Computed values

* CV2 (P-3m1): DFT (r2SCAN) (remark: doubtful: the average over energy may be far from the value at the Fermi level itself, and can even change the other way) density of states within about 0.4 eV of the Fermi level 0.525 states/eV per atom
* CdSSe2 (C2/m): DFT (r2SCAN) volume 23 Å³ per atom
* Nb3Te (Pm-3n): HSEsol density of states within about 0.4 eV of the Fermi level 0.397 states/eV per atom
* Cu6CrHf (P4/mmm), 1 + 1 superlattice: DFT (r2SCAN) density of states within about 0.4 eV of the Fermi level 0.587 states/eV per atom, spin polarisation near the Fermi level -4.65 %, largest spin moment on one atom 3.801 μB
* W2MnMgO8 (P2), 1 + 1 superlattice: hybrid DFT (HSE06) (remark: not the ground state) electron effective mass 1.93 electron masses
* YRhIn2 (Cmcm): DFT (r2SCAN) density of states within about 0.4 eV of the Fermi level 0.520 states/eV per atom
* AgAu6In (P-6m2): TM (remark: doubtful: the k-mesh, or the interpolation on it, may be too coarse) density of states within about 0.4 eV of the Fermi level 0.270 states/eV per atom
* CaCuBi (F-43m): WC density of states within about 0.4 eV of the Fermi level 0.100 states/eV per atom
* SnGeSe4 (P222_1), 4 + 4 superlattice: MVS onset of strong absorption (10 per μm) 2.911 eV, reflectance at 589 nm 20.88 %, refractive index at 589 nm 2.683, extinction coefficient at 589 nm 0.000, refractive index at 193 nm 1.942, extinction coefficient at 193 nm 1.626
* NbSeS (R3m), 4 + 4 superlattice: vdW-DF3-opt1 volume 20 Å³ per atom
* GaRhMo6 (Pm-3): TM formation energy -0.1 eV per atom
* cubic perovskite CaNbO3 (Pm-3m): MACE-MPA-0 (machine-learned potential) volume 13 Å³ per atom
* Sn2CdCa4 (R-3m): WC volume 30 Å³ per atom
* V2SnSb (Pmma), 2 + 2 superlattice: DFT (r2SCAN) density of states within about 0.4 eV of the Fermi level 0.650 states/eV per atom
* TiSeHBr (R3m): PBEsol+DMFT largest lasting moment of a d shell in the paramagnet 0.000 μB, largest instantaneous moment of a d shell 1.517 μB
* 3C-SiC (F-43m): AFQMC volume 10 Å³ per atom; vs experiment: volume = 10.35 Å³/atom (diffraction)